Computed values

α-VIr (space group Cmmm) by BEEF-vdW → spin magnetic moment of V 0.00 μB
NaO6Si2V pyroxene by r2SCAN → spin magnetic moment of V 1.50 μB
D022 Al3V by HSE06 → spin magnetic moment of V 0.00 μB
Co3V (space group No. 194) by BLYP → spin magnetic moment of V 0.00 μB, spin magnetic moment of Co 0.00 μB
A15 GeV3 by optB88-vdW → spin magnetic moment of V 0.00 μB
MoO5V (space group No. 85) by optB88-vdW → spin magnetic moment of V 0.51 μB [measured: ordered moment 0.41 μB (for V, 2 K, neutron powder diffraction)]
calcite-type BO3V by revPBE → spin magnetic moment of V 1.61 μB
rock-salt OV (space group No. 225) by LDA → spin magnetic moment of V 1.23 μB
Rh2SnV (space group No. 139) by r2SCANh → spin magnetic moment of V 1.99 μB
AsCV2 (space group No. 194) by PBE0 → spin magnetic moment of V 0.00 μB
C40 Si2V (space group No. 181) by rVV10 → spin magnetic moment of V 0.00 μB
1T-VSe2 (space group P-3m1) by r2SCAN0 → spin magnetic moment of V 1.40 μB
BaO11V6 (space group No. 194) by r2SCAN+D4 → spin magnetic moment of V 1.36 μB
O13V6 (space group No. 12) by LDA → spin magnetic moment of V 0.18 μB, spin magnetic moment of O 0.01 μB
Ru2VGe (space group Fm-3m) by AM05 → spin magnetic moment of V 0.81 μB
Heusler Ru2SiV by optB86b-vdW → spin magnetic moment of V 0.79 μB
KV4O10 (space group Cmcm) by vdW-DF2 → spin magnetic moment of V 0.22 μB
A15 GaV3 by rVV10 → spin magnetic moment of V 0.00 μB
TiAl3-type Pt3V by PBE → spin magnetic moment of V 0.86 μB, spin magnetic moment of Pt 0.05 μB [measured: Pt3V (phase not stated): ordered moment 1 μB (for V, 1.7 K, atomically ordered)]
Sr2(VO)3(SeO3)5 (space group Pnma) by PBE+U → spin magnetic moment of V 0.71 μB
full-Heusler Ni2SnV by PBE0 → spin magnetic moment of V 2.04 μB
NaV2O4 (space group C2/c) by r2SCANh → spin magnetic moment of V 1.15 μB
Magnéli phase O9V5 by r2SCANh → spin magnetic moment of V 1.45 μB
lacunar spinel GaSe8V4 (space group No. 216) by PBE+U → spin magnetic moment of V 1.89 μB
ClOV (space group No. 59) by rev-vdW-DF2 → spin magnetic moment of V 1.45 μB [measured: ordered moment 1.3 μB (for V, roughly, at 2 K, by neutron diffraction, on a powder)]
GaV4S8 (space group F-43m) by PBE+D3 → spin magnetic moment of V 0.57 μB [measured: GaV4S8 (R3m): ordered moment 0.3 μB (for V, the larger of two sites' moments, at 1.5 K, by neutron diffraction, on a powder)]
CdI2-type Cl2V (space group No. 164) by LDA → spin magnetic moment of V 1.84 μB
cubic Laves phase V2Zr by PBE → spin magnetic moment of V 0.00 μB
MoPt2-type VPt2 (space group Immm) by vdW-DF-cx → spin magnetic moment of V 0.00 μB
body-centered cubic V by HSEsol → spin magnetic moment of V 0.55 μB
V4O7 (space group P-1) by BLYP → spin magnetic moment of V 1.29 μB
α′-NaO5V2 by BLYP → spin magnetic moment of V 0.32 μB